Simulation summary

At the vdW-DF2 level, CdHg2ZnTe4 (space group R3m) (remark: without LO-TO splitting) shows a highest optical phonon frequency at Γ of 151 cm-1.
According to MACE-MPA-0 (machine-learned potential), AsGaInP (space group P2221, no. 17) has an energy per atom referenced to the Pmm2 atomic arrangement of -2.204 meV/atom.
At the DD-RSH-CAM level, C3H6MoN2O6 (space group P21/m, no. 11) (under an applied pressure of 1.5 GPa) shows a computed Eg^dir of 5.748 eV.
At the r2SCAN level, CaCoGeNiSi (space group P4mm, no. 99) shows a formation enthalpy of -0.55 eV per atom.
At the PBEsol level, LiPdPt4Sb (space group P4/mmm, no. 123) shows a density of states within about 0.2 eV of the Fermi energy of 0.620 states/eV per atom.
At the PET-OMat-S (machine-learned potential) level, B4NbTi3 (space group R-3m, no. 166) shows a C44 of 113.8 GPa, a Poisson's ratio (Hill) of 0.368, a speed of sound (longitudinal, polycrystalline) of 7.171 km/s, a shear sound speed (polycrystalline) of 3.274 km/s and a θD from elastic constants of 482.1 K.
According to MACE-MPA-0 (machine-learned potential), FePd5V2 (space group P-4m2, no. 115) has a Voigt–Reuss–Hill shear modulus of 70.58 GPa, an E_Hill of 184.6 GPa, a C11 of 214.0 GPa, a C12 of 152.1 GPa, a C13 of 124.2 GPa and a C33 of 215.0 GPa.
At the r2SCAN+rVV10 level, In2HfBr5I (space group I4mm) shows an atomic volume of 33.6 Å3/atom.
According to r2SCAN, magnesium cyanamide (space group R-3m, no. 166) has a mh* (harmonic average over directions) of 1.169 m₀.
According to LDA, RhSnTe (space group P21/c, no. 14) (remark: doubtful: it includes the strain energy of another functional's geometry) has a formation enthalpy of -0.52 eV per atom.
Measurements on N2 (Pa-3) find an optical gap of 8.5 eV (film, 6 K, VUV absorption). According to r2SCAN+D3(BJ), nitrogen (space group C2221, no. 20) (under an applied pressure of 0.5 GPa) has a computed electronic band gap of 7.49 eV.
According to PET-MAD-S 1.6 (machine-learned potential), Bi2O6Ra (space group P-31m, no. 162) has a Voigt–Reuss–Hill shear modulus of 38.03 GPa, an E_Hill of 96.40 GPa, a C11 of 158.0 GPa, a C12 of 74.84 GPa, a C13 of 36.01 GPa and a C33 of 74.76 GPa.
At the MEAM (force field) level, Al5Ni4Ti (space group P4/mmm, no. 123) (ε_biax = +2% in the (001) plane, all other strains zero) (remark: doubtful: it relaxed to a cell whose proportions differ from the given one's by over 8%) shows an E(ε) − E(0) of 9.708 meV/atom and an average in-plane normal stress (+ tensile, − compressive) of 5.767 GPa.
At the MACE-MPA-0 (machine-learned potential) level, TaNb2WC4 (space group R-3m) (R-3m order with 40% unlike pairs) shows an energy relative to the R3m ordering with 20% unlike pairs of 0.748 meV/atom.
According to r2SCAN, AgH6Sb (space group I4/mmm, no. 139) has an atomic volume of 12.8 Å3/atom.
According to HSE06, MoPd2Ag (space group P4/mmm) (at 16 GPa) has a density of states within about 0.2 eV of the Fermi energy of 0.382 states/eV per atom, a spin polarization around the Fermi energy of 82.73 % and a largest local spin magnetic moment μ_spin of 2.510 μB.
According to PBEsol+DMFT, Co3Cu3Sn2 (space group Pmmm, no. 47) has a maximum PM-phase persistent d-shell moment of 0.787 μB, a maximum short-time (τ = 0) d-shell moment of 1.516 μB and an effective mass enhancement of 2.138.
According to LDA, LiGe2P3 (space group Cm) has a density of states within about 0.4 eV of the Fermi energy of 0.171 states/eV per atom and an energy per atom referenced to the Imm2 atomic arrangement of 60.06 meV/atom.
According to OFR2, Al5Co2Ru3 (space group R-3m, no. 166) has a formation enthalpy of -0.63 eV per atom.
At the PBEsol level, Ba3CaLa2N4 (space group Pm, no. 6) shows an atomic volume of 25.1 Å3/atom.
According to PBEsol, MnNiSc2 (space group P4/mmm, no. 123) has a net magnetic moment μ of 0.42 Bohr magnetons per atom.
According to v2-sregTM, NaFeSb2O6 (space group R3) (remark: not the ground state) has a largest local spin magnetic moment μ_spin of 3.984 μB.
According to vdW-DF-C09, Ba2Zn7Cd (space group P-4m2) has a density of states within about 0.2 eV of the Fermi energy of 0.685 states/eV per atom.
At the HSE06+BSE level, AlClS (space group R3m, no. 160) shows an optical transition energy (median) of 7.730 eV.
According to HSE06, La2LuMg3N3O3 (space group C2/m, no. 12) has a computed Eg^dir of 2.044 eV.
At the PBEsol level, CoPd5Pt2 (space group I4/mmm, no. 139) (ferromagnetic (001) sheets with alternating magnetization) shows a density of states within about 0.4 eV of the Fermi energy of 1.471 states/eV per atom and a largest local spin magnetic moment μ_spin of 2.132 μB.
At the r2SCAN+rVV10 level, Mo2Te6W (space group C2/m, no. 12) (-1.2% (001) biaxial strain) shows a cell parameter a of 14.50 Å, a lattice constant b of 3.470 Å, a c of 10.74 Å, a ρ_calc of 8.288 g cm⁻³, an average distance from each atom to its closest neighbor of 2.675 Å and a minimum first-shell coordination distance d_min of Mo of 2.591 Å.
According to PET-MAD-S 1.6 (machine-learned potential), AgSnBi2Te4 (space group P2/m) (at 2 GPa) has an atomic volume of 30.2 Å3/atom.
According to HSE06, PbSb3 (space group R-3m) has a density of states within about 0.2 eV of the Fermi energy of 0.290 states/eV per atom.
At the MS-B86bl level, Ba3N2OZn (space group P4/mmm, no. 123) shows a formation enthalpy of -0.97 eV per atom.
At the PBEsol level, Ru4Co2NiAl7 (space group C2/m) shows a lowest zone-center optical phonon frequency (negative if imaginary) of 135.1 cm-1.
At the SevenNet-l3i5 (machine-learned potential) level, Au2AgCu2In (space group P-6m2) shows a C11 of 130.4 GPa, a C12 of 134.2 GPa, a C13 of 84.93 GPa, a C33 of 185.1 GPa and a C44 of 4.90 GPa.